Simulation summary

When RhGa3 in P42/mnm is calculated with RPBE, the formation energy per atom is -0.42 eV per atom. Measurements on it find a formation enthalpy of -179.6 kJ/mol (powder, high-temperature direct synthesis calorimetry).
We ran HSE06+D3 on B20 RuGe and found that its calculated lowest direct bandgap is 0.72 eV. As measured, it has a band gap of 0.15 eV (B20 cubic, ceramic, electrical resistivity).
When filled skutterudite CeFe4P12 in Im-3 is calculated with r²SCAN-L, the net magnetic moment μ is 0.00 μB per atom.
We ran r2SCAN on anti-ReO3 Cu<sub>3</sub>N and found that its calculated lowest direct bandgap is 0.81 eV. When Cu3N (Pm-3m) is measured, the smallest direct gap is 2.22 eV (film, deposited at N2 flow ratio 0.7, 5.0 Pa, Tauc plot).
When cubic KMnF<sub>3</sub> is calculated with LDA, the mean atomic volume is 13.6 A^3/atom. As measured, KMnF3 (Pm-3m) has a volume of 14.68 Å³/atom (240 K, diffraction).
When Bi<sub>2</sub>Hg<sub>3</sub>S<sub>2</sub>Cl<sub>8</sub> in C2/m is calculated with revPBE+D3, the cell length a is 13.073 Å, the cell length b is 7.409 Å, the lattice parameter c is 9.258 Å and the crystallographic angle β is 117.49 degrees. Experimentally, Bi2Hg3S2Cl8 (C2/m) has a = 12.938, b = 7.383, c = 9.261 Å (on the paper's own axes).
We ran r2SCAN on delta-TiH<sub>2</sub> and found that its net magnetic moment μ is 0.07 μB per atom.
We ran G0W0@r²SCAN on TlSe-type TlInTe<sub>2</sub> (based on the r²SCAN-rVV10 crystal structure) and found that its calculated lowest direct bandgap is 1.40 eV.
When B1 LaS is calculated with revPBE, the frequency of the q = 0 transverse optical mode is 244 cm⁻¹.
When MnSiO<sub>3</sub> in P2<sub>1</sub>/c is calculated with BEEF-vdW, the mean atomic volume is 12.2 A^3/atom. Measurements on MnSiO3 (P21/c) find a volume of 11.39 Å³/atom (diffraction).
We ran r²SCAN0 on CsSbSe<sub>2</sub> in P2<sub>1</sub>/c and found that its calculated E<sub>gap</sub> is 2.87 eV.
When monoclinic MoO<sub>2</sub> in P2<sub>1</sub>/c is calculated with r²SCAN+D3, the net magnetic moment μ is 0.00 μB per atom.
We ran PBE on Ba2YInSe5 in Cmc21 and found that its cell length a is 4.303 Å, its cell length b is 19.117 Å and its lattice parameter c is 13.482 Å. As measured, it has a = 4.252, b = 18.74, c = 13.271 Å (153 K, diffraction, on the paper's own axes).
When ZrGeTe<sub>4</sub> in Cmc2<sub>1</sub> is calculated with PBEsol, the formation energy per atom is -0.52 eV per atom.
We ran revPBE on Rh2VSn in I4/mmm and found that its cell length a is 4.110 Å and its lattice parameter c is 7.412 Å. In the lab, it shows a = 4.062, c = 7.291 Å (tetragonally distorted Heusler).
When Na<sub>3</sub>Li(SO<sub>4</sub>)<sub>2</sub>·6H<sub>2</sub>O in R3c is calculated with optB86b-vdW, the c<sub>33</sub> is 57.7 GPa, the c<sub>44</sub> is 14.8 GPa and the c<sub>66</sub> is 17.4 GPa.
We ran vdW-DF-cx, Reuss's bound, as under hydrostatic pressure on dolomite CaMg(CO<sub>3</sub>)<sub>2</sub> in R-3 and found that its bulk modulus is 88 GPa. When CaMg(CO3)2 (R-3) is measured, the bulk modulus is 94 GPa (single crystal, single-crystal X-ray compression).
We ran HSE06+D3 on zinc-blende BP in F-43m and found that its aggregate shear modulus is 182 GPa, its isotropic Young's modulus is 409 GPa, its ν<sub>iso</sub> is 0.125, its c<sub>11</sub> is 378 GPa, its c<sub>12</sub> is 83.7 GPa and its c<sub>13</sub> is 83.7 GPa. When it is measured, the shear modulus is 136 GPa, the Young's modulus is 324 GPa, the Poisson's ratio is 0.19, the C11 is 354 GPa (single crystal, picosecond interferometry at room temperature) and the C12 is 100 GPa (293 K).
When trirutile-type NiTa<sub>2</sub>O<sub>6</sub> is calculated with r²SCANh, the calculated E<sub>gap</sub> is 4.12 eV.
When Bi<sub>2</sub>O<sub>2</sub>Se in I4/mmm is calculated with HSE06+D3, the high-frequency dielectric constant is 10.4. Experiment gives Bi2O2Se (I4/mmm) an electronic permittivity of 13.3 (single crystal, in the basal plane, infrared reflectivity fit).
When cubic perovskite BaIrO<sub>3</sub> is calculated with r²SCANh, the formation energy per atom is -1.69 eV per atom.
When CsTmCdTe<sub>3</sub> in Cmcm is calculated with BLYP, the cell length a is 4.630 Å, the cell length b is 17.886 Å and the lattice parameter c is 12.169 Å. In the lab, it shows a = 4.457, b = 16.824, c = 11.696 Å (293 K, diffraction, on the paper's own axes).
We ran PBE0 on LiAlSi2O6 in C2/c and found that its aggregate shear modulus is 82.9 GPa, its isotropic Young's modulus is 209 GPa, its ν<sub>iso</sub> is 0.259, its c<sub>11</sub> is 225 GPa, its c<sub>12</sub> is 95.0 GPa and its c<sub>13</sub> is 106 GPa. When it is measured, the shear modulus is 72 GPa (spodumene, single crystal, 298 K, isotropic aggregate value) and the Poisson's ratio is 0.26 (spodumene, isotropic Voigt-Reuss-Hill average from single-crystal elastic constants). When LiAlSi2O6 (keatite type, P41212) is measured, the Young's modulus is 118 GPa (ceramic).
We ran BEEF-vdW on NaVSi<sub>2</sub>O<sub>6</sub> pyroxene and found that its c<sub>33</sub> is 259 GPa, its c<sub>44</sub> is 61.7 GPa and its c<sub>66</sub> is 88.4 GPa.